Calculated properties

CsSb2S4 (No. 2) / AMSET without the carriers' screening of phonons (r2SCAN's bands fitted to HSE06's, with spin-orbit coupling) / relative contribution of polar optical phonons to electron scattering in the pure crystal at 600 K 94 % / best-to-worst-axis S²σ ratio at 600 K from AMSET, at the electron concentration that maximizes the best-axis S²σ 9.5 / (S²σ)_max along the best-performing axis (n-type, T = 600 K, AMSET) 8.3 μW/(cm K²) / n-type electrical conductivity from AMSET at a carrier density of 10¹⁹ cm⁻³ and T = 600 K 11 S/cm / μ_e (n = 10¹⁹ cm⁻³, 600 K, AMSET) 7 cm²/(V s)
YCoAl2 (Cmcm) / r²SCAN / cell volume per atom 17.6 Å³/atom
copper(I) tetracyanoborate (No. 215) / r²SCAN / shear modulus 7 GPa / modulus of elasticity 21 GPa
monoclinic wolframite scandium niobate / Boltzmann equation in r2SCAN / r2SCAN coherence fraction κ_C/(κ_P + κ_C) at room temperature 6.06 % / ratio of largest to smallest principal lattice thermal conductivity at room temperature from the phonon Boltzmann equation at the r²SCAN level 1.83 / lowest directional κ_L at room temperature (r2SCAN, phonon BTE) 5.69 W/mK / mean fractional phonon linewidth ⟨Γ/ω⟩ at room temperature from r²SCAN 1.9 % / average lattice thermal conductivity at room temperature from the Boltzmann transport equation with r2SCAN 8.31 W/mK
Zr4Ga2S (Pbam) / r²SCAN / hyperbolic window width ΔE 0.00 eV / chroma 1 / perceptual lightness L* 75.2 / a* -1 / colour coordinate b* 0.0 / lowest plasma energy E_p over electric-field directions 2.23 eV
CaIr3B2 (No. 191) / r²SCAN / E_form -0.65 eV atom⁻¹
ordered Mg0.5Cd0.5Ag (No. 225), (111) slab / r²SCAN / surface energy γ 1.04 J m⁻²
Ba3Ge2P4 (No. 14) / r2SCAN+rVV10 / ε_s 18.8
Fe2CuGe2 (No. 62), gap: HSE06, wavelength: 248, period: 100, width: 30, height: 150 / r2SCAN, with independent particles / Re(ñ) of the film at 248 nm 2.02 / film extinction coefficient at 248 nm 2.35
CuAgZn2 (No. 123) / r²SCAN / cell volume per atom 14.0 Å³/atom
LiAlO2 (P41212) / r²SCAN / cell volume per atom 10.4 Å³/atom; vs experiment: volume = 10.52 Å³/atom (diffraction)
BaCu2O2 (I41/amd) / r2SCAN+U (remark: with a line 98% as strong at 561 cm⁻¹) / frequency of the most intense infrared-active mode 593 cm-1
ZrGe2O6 (No. 162) / r²SCAN / electronic dielectric constant 4.28 / lowest zone-center optical phonon frequency 181 cm-1 / frequency of the highest optical mode at the Γ point (LO–TO splitting included) 773 cm-1 / average polar-mode frequency ⟨ω⟩ 264 cm-1
sillenite-type Bi12GeO20 / r2SCAN, of the electrons alone, at long wavelengths / n_max − n_min 0.000 / n 2.381; vs experiment: refractive index = 2.55
Ca2Ni12As7 (P-6) / r²SCAN / net magnetization 0.00 Bohr magnetons per atom
Zr4Co2In5 (No. 10) / r2SCAN+rVV10 / net magnetization 0.00 Bohr magnetons per atom
ScAl3N4 (Cm) / r²SCAN / r2SCAN gap to mean electron mass ratio E_g/m_e* 12.41 eV/mₑ
IrHgIn3 (Pm-3m) / r²SCAN / calculated band gap 0.00 eV
Lu2TiO5 (No. 40) / r²SCAN / cell volume per atom 13.9 Å³/atom
Sc2SnTe4 (No. 12) / r2SCAN+rVV10 / bulk modulus 36 GPa
α-beryllium oxide / r2SCAN0 / net magnetization 0.00 Bohr magnetons per atom
AuPS4 (No. 2), (01-1) slab / r2SCAN+rVV10 / surface energy γ 0.12 J m⁻²
SmPtGe (No. 62) / r2SCAN with the coupling to phonons / γ (r2SCAN) 5.16 mJ/(mol K²)
Ni (Fm-3m) / r²SCAN / maximum local moment m_max 0.81 μ_B / saturation magnetic polarisation J_s 0.82 T / spin polarization ratio at the Fermi energy (absolute value) 76 %; vs experiment: ordered moment = 0.6 μB (fcc, for Ni, 0 K, neutron diffraction), saturation magnetisation = 0.608 T (fcc)
aluminum selenide (No. 9) / r²SCAN / cell volume per atom 25.4 Å³/atom; vs experiment: volume = 24.63 Å³/atom (diffraction)
yttrium gallium garnet (Y3Ga5O12) / r2SCANh / electronic dielectric constant 3.68 / lowest zone-center optical phonon frequency 107 cm-1 / frequency of the highest optical mode at the Γ point (LO–TO splitting included) 764 cm-1; vs experiment: electronic permittivity = 3.72 (garnet)
NbFe3Ni12 (No. 123), (001) slab / r²SCAN / surface energy γ 2.47 J m⁻²
NiSn(BO3)2 (R-3), (0001) surface / r2SCAN+U / surface energy γ 1.16 J m⁻²
Sr2La2MgSn3O12 (No. 1) / r²SCAN / κ_lat along the a axis at room temperature from the phonon Boltzmann equation in r2SCAN 3.80 W/mK / lattice contribution to the thermal conductivity along b at room temperature (Boltzmann transport, r2SCAN meta-GGA) 4.28 W/mK / lattice thermal conductivity κ_L in the c direction at room temperature from the phonon BTE with the r2SCAN functional 4.31 W/mK / mean free path above which phonons carry half of the heat at room temperature (Boltzmann transport, r²SCAN) 67.3 nm / isotopically pure average lattice thermal conductivity at room temperature (r2SCAN, BTE) 4.14 W/mK / r2SCAN BTE 4ph share of heat-carrying phonon scattering at room temperature 5.6 %
AgCd2AlO4 (No. 121) / r²SCAN / cell volume per atom 14.3 Å³/atom
Fe5Ir3 (Cmmm) / r2SCAN+rVV10 / calculated density 13.59 g/cc / energy above the convex hull of competing phases 13 meV atom⁻¹ / cohesion energy 6.06 eV atom⁻¹ / electronic density of states at the Fermi level N(E_F) 0.30 per eV per atom
La5SiTe4 (No. 87) / r²SCAN / cell volume per atom 33.7 Å³/atom